With PET-MAD-S 1.6 (machine-learned potential), we obtain for zinc-blende Si0.5Sn0.5 a formation energy per atom of 0.16 eV per atom.
With PET-OMat-S+D3(BJ) (machine-learned potential), we obtain for ordered GaP0.8As0.2 (Imm2, #44) a softest optical mode frequency at q = 0 (negative if unstable) of 70.28 cm⁻¹.
With DFT-PBEsol, we obtain for K2AgSbCl6 (Fm-3m, #225) (remark: without LO-TO splitting) an ω_max(Γ) of 283 cm⁻¹.
Calculations on WMo2Si6 (C222) (+1.6% uniaxial strain along [010], other dimensions held) with PET-OMAD-S+D3(BJ) (machine-learned potential) yield an energy relative to the unstrained structure of 4.333 meV per atom and a stress along the uniaxial loading direction (positive for tension) of 6.496 GPa.
With DFT-r2SCAN, we obtain for GeTi3O8 (P312, #149) (uniaxially strained by -1.5% along [0001]) an energy relative to the unstrained structure of 1.262 meV per atom and a stress along the uniaxial loading direction (positive for tension) of -0.993 GPa.
Calculations on TaRuRhCo (Pmmm) with PET-OMat-S (machine-learned potential) yield an incompressibility of 245 GPa.
Calculations on In2GaAlS6 (P-6m2, #187) (1 GPa) with HSE06@PBE yield a computed smallest direct gap of 1.401 eV.
Calculations on FeB-type titanium monosilicide (uniaxially strained by -2.4% along [010]) with DFT-PBE yield a first-shell Si bond distance (max.) of 2.796 Å and an average strain perpendicular to the loading direction of 0.752 %.
With DFT-PBEsol, we obtain for titanium orthosilicate (P2, #3) a formation energy per atom of -2.90 eV per atom.
With PBE+D3(BJ), we obtain for Bi5AsSe3Te3 (P3m1, #156) a unit-cell parameter a of 4.241 Å, a length of lattice vector c of 22.87 Å, a crystal density of 8.106 g/cm^3, a mean nearest-neighbour distance of 2.963 Å, a d_min(Se–first shell) of 2.758 Å and a first-shell Se bond distance (max.) of 3.091 Å.
With DFT (LDA), we obtain for half-Heusler yttrium palladium bismuthide an isotropic shear modulus μ (Hill approximation) of 44.09 GPa, a Hill-averaged Young's modulus of 114.3 GPa, an elastic modulus C11 of 151.2 GPa, an elastic modulus C12 of 64.69 GPa, an elastic modulus C44 of 44.68 GPa and a polycrystalline Poisson's ratio ν (Hill average) of 0.296.
Calculations on ordered Hf0.25Zr0.75O2 (C2/m, #12) (8 GPa) with DFT-PBEsol yield an effective mass of electrons of 0.74 m_0.
Calculations on wurtzite InP (P63mc) with WC yield a volume of 25.5 Å³ per atom. In the lab, InP (F-43m) shows a volume of 25.41 Å³/atom (diffraction).
With MACE-MPA-0 (machine-learned potential), we obtain for Pd4Ni4Ge3Si5 (Pm, #6) a volume of 14.0 Å³ per atom.
With MACE-MPA-0 (machine-learned potential), we obtain for InGaPAs (R3m, #160) (-0.75% isotropic strain within the (0001) plane) (remark: without LO-TO splitting) an ω_max(Γ) of 331 cm⁻¹.
With PET-OMAD-S+D3(BJ) (machine-learned potential), we obtain for HgAl2S4 (P-42m, #111) a formation energy per atom of -0.90 eV per atom.